First-principles data

In experiments on the (110) surface of InP (F-43m), the surface energy is 0.86 J/m² ((110) face, fracture surface energy). At the LDA level, the (110) surface of zinc-blende InP (F-43m) (10.5 Å film) (remark: doubtful: it includes the strain energy of another functional's geometry) shows a surface energy of 0.8 J/m².
At the r2SCAN level, orthorhombic Cs2Pb2Cl3IBr2 (Pmm2, no. 25) shows a hole mass (harmonic mean over directions) of 0.214 m_e.
At the PBE level, a neutral Ga vacancy (site 1 of 2) in trigonal GaSc2N3 (P3m1, no. 156) (supercell of 36 atoms) shows a mean outward shift of the defect site's first shell of neighbours of 0.487 Å and a largest shift of a host atom of 0.567 Å.
At the PBEsol level, Pd substituting for Ni (site 3 of 3) in PtNi6 (R-3m) (4.17% Pd) (remark: doubtful: differences from other cells or methods may come from unequal k-meshes, smearings or other settings) shows a net spin moment of the cell of 16.74 μB and a largest spin moment on one atom of 0.746 μB.
At the PBEsol level, the (010) surface of Ni2GeSi (Pmc21) (5.7 Å film) shows a mean distance to the nearest neighbour of 2.260 Å, a distance between the film's outermost nuclei of 4.197 Å and a shortest distance between two atoms of 2.216 Å.
At the PBE level, the (010) surface of orthorhombic TiAl2 (Cmmm, no. 65) (12.0 Å thick) (remark: doubtful: it includes the strain energy of another functional's geometry) shows a surface energy of 1.5 J/m².
According to HSE06@PBE, the (11-20) surface of hexagonal Ca3SSe2 (P-6m2, no. 187) (10.2 Å thick) has an ionization potential of 5.2 eV.
At the vdW-DF-cx level, Cl substituting for Te (next to 3 Ga) in InGaTe2 (P-6m2) (1 in 16) (remark: doubtful: it includes the strain energy of another functional's geometry) shows a substitution energy of -0.1 eV.
According to r2SCAN, the (100) surface of tetragonal Ga2Te5 (digallium pentatelluride) (I4/m, no. 87) (11.8 Å thick) has a surface energy of 0.2 J/m².
According to PBE, the (11-20) surface of rhombohedral VWCN (R3m, no. 160) (6.0 Å thick) has a density of states within about 0.2 eV of the Fermi level of 0.505 states/eV per atom.
At the PET-OMAD-S (machine-learned potential) level, cubic Y2MgSe4 (Fd-3m, no. 227) shows a formation energy of -1.7 eV per atom.
As measured, ZrC (Fm-3m) has a bulk modulus of 214.2 GPa (NaCl type (B1), 298 K, porous sample, density 6.118 g/cm3). According to MACE-MPA-0 (machine-learned potential), rock-salt zirconium carbide (Fm-3m, no. 225) has a bulk modulus of 277 GPa.
At the PBEsol level, the (100) surface of ε-Cu3Sn (Pmmn) (4.3 Å film) shows a surface energy of 1.1 J/m².
At the PBEsol level, a neutral Si vacancy (next to 6 Co, 1 Ni and 6 Si) in rhombohedral Co3NiSi4 (R3, no. 146) (supercell of 32 atoms) shows a density of states within about 0.4 eV of the Fermi level of 0.353 states/eV per atom.
According to PBEsol, the (010) surface of orthorhombic ZrP2 (zirconium diphosphide) (Pnma, no. 62) (5.2 Å thick) has a surface energy of 1.5 J/m².
According to r2SCAN, neutral B on the P site in rhombohedral GaBPAs (R3m, no. 160) (supercell of 28 atoms) has a density of states within about 0.4 eV of the Fermi level of 0.145 states/eV per atom.
According to r2SCAN, monoclinic Hf6Al2CN (C2/m, no. 12) has a volume of 17 Å³ per atom.
According to HSE06@PBE, the (100) surface of monoclinic InGaAlN3 (P2_1, no. 4) (4.9 Å thick) has a theoretical band gap of 1.9 eV.
According to r2SCAN+D3(BJ), the (100) surface of monoclinic In2S2Se (C2, no. 5) (4.9 Å thick) has an electron affinity of 5.2 eV.
When LiBr0.4Cl0.6 (alloy, Fm-3m) is measured, the highest zone-centre phonon is 181 cm⁻¹ (film, 295 K, far-infrared transmission minimum). According to PET-MAD-S 1.6+D3(BJ) (machine-learned potential), rhombohedral Li5Cl3Br2 (R-3m, no. 166) (remark: without LO-TO splitting) has a highest zone-center phonon frequency of 394 cm⁻¹.
According to PBE, the (11-20) surface of CuPt-ordered In2AsSb (4.5 Å thick) has a surface energy of 0.3 J/m².
At the PBEsol level, rhombohedral In3Ga2As3Sb2 (R3m, no. 160) shows an elastic constant C44 of 23.14 GPa, a Poisson's ratio (Hill average) of 0.291, a Vickers hardness (empirical estimate) of 3.872 GPa, a longitudinal speed of sound in a polycrystal of 3.953 km/s, a transverse speed of sound in a polycrystal of 2.148 km/s and an elastic Debye temperature of 233.7 K.
At the PBEsol level, Mo substituting for Ti (site 2 of 4) in Ti6CN5 (P2/m) (1 in 12) shows a density of states within about 0.4 eV of the Fermi level of 0.393 states/eV per atom.
According to PET-OMAD-S (machine-learned potential), the (010) surface of ScInN2 (Cmmm) (11.5 Å film) has a surface energy of 1.1 J/m².
According to LDA, an isolated sheet of orthorhombic PbSe (lead selenide) (Cmcm, no. 63) (1 layer thick) has a cleavage energy of 0.5 J/m².
At the PBE level, a P-for-C substitution in 3C-silicon carbide (F-43m, no. 216) (3.7% P substitution) shows a lattice constant a of 4.409 Å, a mean distance from the doped site to its 4 nearest neighbours of 2.154 Å and a change in volume per atom of 2.066 %.
At the r2SCAN+rVV10 level, Ba2Mg4PbSb3 (P-4m2) shows a theoretical band gap of 0.0 eV.
At the BLYP level, rhombohedral Rb2O (rubidium oxide) (R-3m, no. 166) shows a theoretical smallest direct gap of 0.567 eV.
According to PBE, monoclinic LaYAg2W4O16 (C2, no. 5) (remark: doubtful) has a hole mass (harmonic mean over directions) of 3.171 m_e.
At the PBEsol level, orthorhombic Mo3Al (Immm, no. 71) shows a density of states within about 0.2 eV of the Fermi level of 0.746 states/eV per atom and a mean Fermi velocity of 3.801 10⁵ m/s.
At the PBEsol level, the (11-20) surface of PtSb2 (P-3m1) (7.9 Å film) shows a mean distance to the nearest neighbour of 2.615 Å, a distance between the film's outermost nuclei of 5.873 Å and a shortest distance between two atoms of 2.593 Å.
According to PBEsol, the (11-20) surface of rhombohedral Zn5S3Se2 (R3m, no. 160) (3.9 Å thick) has an ionization potential of 6.0 eV.